Rb<sub>2</sub>CaMgSb<sub>2</sub> in P-4m2, No. 115, -0.5% uniaxial strain along [001]
functional: r2SCAN
E(ε) − E(0): 0.085 meV/atom
uniaxial stress (tension positive): -0.133 GPa

Pt<sub>2</sub>CuAl in P2/m, No. 10
functional: HSE06
calculated energy gap: 0.00 eV

Ta<sub>2</sub>RuGe<sub>2</sub> in P4/mbm, No. 127
functional: r²SCAN+SOC
heat of formation: -0.24 eV per atom

Ti<sub>4</sub>Mn<sub>2</sub>Rh<sub>4</sub>Au<sub>2</sub>Al<sub>3</sub>Ga in Fmm2, No. 42, +1.5% uniaxial strain along [010]
functional: HSEsol
D(E) averaged from about 0.4 eV below to about 0.4 eV above E<sub>F</sub>: 0.259 states/eV per atom

Co<sub>2</sub>HfGe<sub>2</sub> in I4/mmm, No. 139
functional: PBEsol+DMFT
largest lasting magnetic moment of any d shell in the paramagnetic regime: 0.192 μ_B
max. instantaneous d moment: 1.383 μ_B
quasiparticle mass enhancement factor m*/m<sub>b</sub>: 1.322

Sb<sub>2</sub>S<sub>3</sub>, two-dimensional structure, -1.6% uniaxial strain along a shortest lattice vector
functional: PBEsol
ionisation energy: 5.33 eV

Ta8AlP3 in P422
functional: r2SCAN
heat of formation: -0.58 eV per atom

MoCl<sub>4</sub> in Cmmm, No. 65
functional: rev-vdW-DF2
D(E) averaged from about 0.4 eV below to about 0.4 eV above E<sub>F</sub>: 0.588 states/eV per atom
maximum local spin moment: 1.071 μ_B

FeCo<sub>2</sub>Zn<sub>3</sub> in Cmmm, No. 65
functional: PET-OMat-S (machine-learned potential)
remark: without LO-TO splitting
highest optical phonon frequency at Γ: 260 cm-1

MnFe<sub>3</sub>PdNi<sub>5</sub> in Pmm2, No. 25
functional: BEEF-vdW
heat of formation: -0.04 eV per atom

C<sub>4</sub>Cl<sub>3</sub>CoO<sub>4</sub>Ge in R3, No. 146, at 0.5 GPa
functional: rVV10
lowest q = 0 optical phonon frequency ν<sub>opt</sub> (minus sign if imaginary): 63.34 cm-1

Nb5Cd2 in I4/mmm
functional: PBEsol
D(E) averaged from about 0.2 eV below to about 0.2 eV above E<sub>F</sub>: 0.828 states/eV per atom

CsTlIn<sub>2</sub>ICl<sub>3</sub> in P1, No. 1, P1 order with 45% unlike pairs
functional: PBEsol
electron effective mass: 0.77 mₑ

CaAg<sub>2</sub>SnS<sub>4</sub> in I222, No. 23
functional: MGGAC
orientationally averaged effective hole mass (harmonic average): 0.532 mₑ

cubic K<sub>2</sub>TeBr<sub>6</sub>, -1% uniaxial strain along [001]
functional: r2SCAN
calculated lowest direct bandgap: 2.376 eV

MgZnInAl<sub>2</sub> in I4mm, No. 107
functional: r2SCAN
V/N: 20.0 Å3/atom

Cr<sub>3</sub>GaC<sub>2</sub> in P6<sub>3</sub>/mmc, No. 194, +0.5% uniaxial strain along [11-20]
functional: PET-OMat-S (machine-learned potential)
E(ε) − E(0): 0.220 meV/atom
uniaxial stress (tension positive): 1.326 GPa

Ba3Mn2FeO9 in P3m1
functional: r²SCAN+rVV10
remark: doubtful: the smearing may have much effect on the result
net magnetization: 0.26 μB per atom

CrZr<sub>2</sub>NbN<sub>4</sub> in I-4m2, No. 119, spins alternating (110) planes
functional: HSE06
net magnetization: 0.05 μB per atom

CaRh<sub>3</sub>Si<sub>2</sub> in P6/mmm, No. 191
functional: PET-MAD-S 1.6 (machine-learned potential)
shear modulus (VRH average): 96.39 GPa
polycrystalline Young's modulus (Hill): 239.8 GPa
elastic stiffness coefficient c<sub>11</sub>: 260.2 GPa
elastic stiffness coefficient c<sub>12</sub>: 56.20 GPa
elastic stiffness coefficient c<sub>13</sub>: 117.2 GPa
elastic stiffness coefficient c<sub>33</sub>: 341.3 GPa

Ag<sub>3</sub>AuZn<sub>2</sub>O<sub>8</sub> in P-1, No. 2
functional: MACE-MPA-0 (machine-learned potential)
V/N: 12.3 Å3/atom

TaNi<sub>6</sub>Cd in P4/mmm, No. 123, -3% biaxial strain in the (001) plane, other dimensions held
functional: PBEsol
reflectivity R(λ = 589 nm): 66.37 %
index of refraction n for 589 nm light: 2.704
optical extinction coefficient at a wavelength of 589 nm: 4.294
index of refraction n for 193 nm light: 1.237
optical extinction coefficient at a wavelength of 193 nm: 2.102

CO2 in Pa-3
functional: BEEF-vdW
shear modulus (VRH average): 4.28 GPa
polycrystalline Young's modulus (Hill): 11.21 GPa
energy difference ΔE with respect to the Cmce phase: -6.35 meV/atom
ν<sub>VRH</sub>: 0.310
expt.: Young's modulus = 13.12 GPa (solid, 80 K), Poisson's ratio = 0.26 (80 K)

CdZn<sub>4</sub>S<sub>2</sub>Se<sub>3</sub> in Imm2, No. 44, -1% biaxial strain in the (100) plane
functional: PBEsol+D3(BJ)
electron effective mass: 0.13 mₑ

Zn<sub>2</sub>Hg<sub>3</sub>S<sub>2</sub>Te<sub>3</sub> in Imm2, No. 44, at 6 GPa
functional: PET-OMAD-S (machine-learned potential)
V/N: 21.0 Å3/atom

In<sub>5</sub>AlP<sub>3</sub>Sb<sub>3</sub> in P3m1, No. 156
functional: MACE-MPA-0 (machine-learned potential)
elastic stiffness coefficient c<sub>44</sub>: 15.50 GPa
ν<sub>VRH</sub>: 0.336
Vickers hardness (empirical model): 2.840 GPa
longitudinal wave velocity of the polycrystalline aggregate: 3.931 km/s
speed of sound (shear waves, polycrystal): 1.956 km/s
elastic Debye temperature θ<sub>D</sub>: 210.7 K

Sn2H2Cl4 in P21/c
functional: r²SCAN+rVV10
a-axis length: 7.532 Å
unit cell dimension b: 6.195 Å
unit cell dimension c: 8.804 Å
mass density: 3.220 g/cm^3
average distance from each atom to its closest neighbor: 2.022 Å
lattice angle β of the conventional cell: 106.8 degrees

Hf2SnS5Te in P3m1
functional: HSE06+D3(BJ)
calculated energy gap: 0.00 eV

CrSeSO8 in Cm
functional: rev-vdW-DF2
Cr-site bond length averaged over the 6 nearest neighbours: 1.935 Å

CeAg₃As₂ in P3̄m1, No. 164, on the lattice of CeAg3Sb2
functional: PBEsol
D(E) averaged from about 0.2 eV below to about 0.2 eV above E<sub>F</sub>: 1.561 states/eV per atom
electron spin polarization in an energy window around E<sub>F</sub>: 92.07 %
maximum local spin moment: 0.886 μ_B

Na2MgSiS4 in I-42m
functional: DSH
calculated lowest direct bandgap: 5.255 eV

Ru<sub>3</sub>CoAl<sub>4</sub> in Cmmm, No. 65
functional: r²SCAN-L
D(E) averaged from about 0.2 eV below to about 0.2 eV above E<sub>F</sub>: 0.703 states/eV per atom